Computed values

As measured, Mn7SiO12 (I41/acd) has a volume of 10.33 Å³/atom (diffraction). BLYP predicts that braunite (Mn7SiO12) has a V/N of 10.9 A^3/atom.
Experiment gives RbBO2 (R-3c) a volume of 16.12 Å³/atom (293 K, diffraction). vdW-DF2 gives rhombohedral rubidium metaborate (space group R-3c) a V/N of 16.8 A^3/atom.
Experiment gives FeSiO3 (Pbca) a volume of 10.94 Å³/atom (297 K, diffraction). revPBE gives iron(II) metasilicate orthopyroxene a V/N of 12.6 A^3/atom.
Experiment gives SrSO4 (Pnma) a volume of 12.79 Å³/atom (diffraction). PET-MAD (a learned potential that was trained on r2SCAN), at its own relaxed structure and not DFT's gives celestine (SrSO4) (space group Pnma) a V/N of 12.8 A^3/atom.
Experimentally, TbScO3 (Pnma) has a volume of 12.39 Å³/atom (diffraction). revPBE gives perovskite terbium scandate a V/N of 12.8 A^3/atom.
Experimentally, BiSCl (Pnma) has a volume of 25.79 Å³/atom (diffraction). MS2 predicts that demicheleite-(Cl) (bismuth thiochloride) has a V/N of 27.1 A^3/atom.
In the lab, SmScO3 (Pnma) shows a volume of 12.70 Å³/atom (diffraction). r2SCAN+D3 gives SmScO3 (space group Pnma) a V/N of 12.6 A^3/atom.
Experiment gives Rb3Ta2AsS11 (Cc) a volume of 25.67 Å³/atom (100 K, diffraction). HSEsol predicts that Rb3Ta2AsS11 (space group Cc) has a V/N of 26.1 A^3/atom.
Measurements on AgAuTe4 (P2/c) find a volume of 27.81 Å³/atom (diffraction). PBEsol, at 300 K with vibrations, on the crystal relaxed again in that gives AgAuTe4 (space group P2/c) a V/N of 27.2 A^3/atom.
Experiment gives PrAlO3 (R-3c) a volume of 10.78 Å³/atom (diffraction). revPBE predicts that rhombohedral perovskite praseodymium orthoaluminate has a V/N of 11.2 A^3/atom.
In experiments on Pr2Te4O11 (C2/c), the volume is 15.30 Å³/atom (diffraction). r²SCAN gives Pr2Te4O11 (space group C2/c) a V/N of 15.7 A^3/atom.
In the lab, K2AgVS4 (Fddd) shows a volume of 26.18 Å³/atom (diffraction). GGA-PBE gives orthorhombic K2AgVS4 (space group Fddd) a V/N of 27.4 A^3/atom.